DFT results

[r2SCAN] tetragonal NiHf2 [I4/mcm]: net magnetization = 0.00 μ_B/atom
[r2SCAN] monoclinic Ni4Dy3Gd [Pm], (100) facet: surface energy per unit area = 1.30 J/m²
[HSE06] monoclinic Ba3PO2N2H [P21/c]: calculated lowest direct bandgap = 3.69 eV, bandgap calculated with spin–orbit coupling (SOC) = 3.67 eV
[the study of doping limits (r²SCAN, against HSE06's band edges)] orthorhombic Sn2ZnCdO6 [Ibca]: n-type pinning energy below the CBM = -1.12 eV, VBM-referenced Fermi energy at the hole-doping limit = 1.63 eV
[HSE06] triclinic PdCd7Hg8O16 [P-1]: net magnetization = 0.00 μ_B/atom
[r2SCAN] hexagonal CoSc6Sb2 [P-62m]: incompressibility = 78 GPa
[a search for hops corrected in HSE06 (with a learned potential, which alone relaxed some or all structures)] orthorhombic ULiO3Cl [Imma], ion: O, by: vacancy, directions: 1: HSE06 hybrid-functional diffusion barrier of oxygen vacancies along the easiest route = 0.12 eV
[r²SCAN+rVV10] ilmenite-type LiAsO3 [R-3]: atomic volume = 9.4 Å³ per atom [experimental value: volume = 9.48 Å³/atom (diffraction)]